When lanthanum arsenide (LaAs) (F4̄3m) is calculated with LAK, the cell volume per atom is 40.6 Å³ per atom. In experiments on LaAs (Fm-3m), the volume is 29.09 Å³/atom (diffraction).

We ran LDA on Al3 Cu3 Ni2 (C2/m) ((010)-plane biaxial strain: +3%) and found that its cell volume per atom is 12.2 Å³ per atom.

When magnesium sulphate (MgSO₄) (Cmcm) ((001)-plane biaxial strain: -1.5%) is calculated with r²SCAN, the cell volume per atom is 10.7 Å³ per atom. Experimentally, unstrained MgSO4 (Cmcm) has a volume of 11.03 Å³/atom (300 K, diffraction).

We ran CHGNet 0.3.0+D3(BJ) (machine-learned potential) on gallium(II) sulfide (GaS) (P6̄m2) ((0001)-plane biaxial strain: -1.5%) and found that its cell volume per atom is 20.4 Å³ per atom. When unstrained GaS (P63/mmc) is measured, the volume is 21.57 Å³/atom (diffraction).

When In1 La2 Ru6 Si3 (Pmm2) (uniaxial strain ∥ [001]: -1.5%) is calculated with PBEsol, the cell volume per atom is 17.3 Å³ per atom.

When F3 Hf2 N3 Pb2 (Pmmm) is calculated with PET-OMat-S (machine-learned potential), the cell volume per atom is 15.1 Å³ per atom.

We ran SevenNet-l3i5 (machine-learned potential) on C3 Si5 (Pm) and found that its cell volume per atom is 13.1 Å³ per atom.

When aluminium tantalate (AlTaO₄) (Cmc2₁) (under 6 GPa) is calculated with PET-OMat-S (machine-learned potential), the cell volume per atom is 11.7 Å³ per atom. As measured, AlTaO4 (C2/m) at ambient pressure has a volume of 11.73 Å³/atom (diffraction).

We ran PET-OMat-S (machine-learned potential) on H4 N2 Na1 Tl1 (Pm) (under 3 GPa) and found that its cell volume per atom is 11.2 Å³ per atom.

We ran PBE on C2 Hf1 Nb1 (P4/mmm) and found that its cell volume per atom is 11.8 Å³ per atom.

We ran revPBE on Be2 Mg1 P2 (P3̄m1) and found that its cell volume per atom is 14.6 Å³ per atom.

We ran MACE-MPA-0 (machine-learned potential) on ordered CdSn₀.₅Ge₀.₅O₃ (R3) and found that its cell volume per atom is 11.8 Å³ per atom.

When O4 P1 Ta1 (Cmmm) is calculated with PBE, the cell volume per atom is 11.4 Å³ per atom.

We ran PET-OMAD-S (machine-learned potential) on Ba2TaSnO6 (P4/mmm) (at 2.5 GPa) and found that its cell volume per atom is 13.9 Å³ per atom.

We ran EAM (force field) on Co1 Fe2 Ni1 (Fm3̄m) (under 12 GPa) and found that its cell volume per atom is 10.7 Å³ per atom.

We ran LDA on ordered In₀.₇₅Ga₀.₂₅Se (I4̄2m) ((001)-plane biaxial strain: +0.5%) and found that its cell volume per atom is 24.7 Å³ per atom.